First-principles data

HSE06 hybrid DFT gives WO3 (Pbcm) a density of 6.94 g/cm³. Experiment gives WO3 (monoclinic, P21/c) a density of 7.2 g/cm³.

r2SCAN meta-GGA gives the (21-30) surface plane of RuMn3Ta2 (P63/mmc) a work function of 4.03 eV.

r2SCAN+rVV10 predicts that Sc4TlS6 (Cmcm) has a net moment of 0.00 μB per atom.

HSE06 hybrid DFT gives B3 magnesia a calculated least direct gap of 5.27 eV. When MgO (rock salt, Fm-3m) is measured, the band gap is 7.83 eV.

r2SCAN+rVV10 predicts that the (110) surface of CoNb2O6 (P42/mnm) (remark: about 0.5 eV less on a face of like energy; the crystal distorts in a learned potential) has a semilocal electron affinity of 4.92 eV and a semilocal ionisation energy of 6.40 eV.

r2SCAN+rVV10 predicts that CdHgAsI (Pmma) has a density of 6.48 g/cm³, an energy above competing phases of 17 meV/atom and a cohesive energy of 1.95 eV/atom.

r2SCAN+U predicts that VNiBiO5 (P-1) has a largest atomic moment of 1.70 μB, a magnetisation of 0.00 T and a lead of parallel spins over the best other order of -1 meV per magnetic atom.

r2SCAN meta-GGA predicts that the (001) surface plane of Pd2ScCa (P4/mmm) has a work function of 2.28 eV.

r2SCAN meta-GGA predicts that AlLi6 (R-3m) has a bulk modulus of 20 GPa.

HSE06 hybrid DFT gives Al2SrSb2O7 (R32) a calculated least direct gap of 4.71 eV.

r2SCAN meta-GGA predicts that the (103) surface plane of In4YCa3 (P4/mmm) has a surface energy of 0.84 J/m².

HSE06 with spin-orbit coupling where it matters, at 300 K predicts that tetragonal Ruddlesden-Popper Sr3Hf2O7 (I4/mmm) has a density-of-states mass of the electrons in HSE06 of 0.90 mₑ.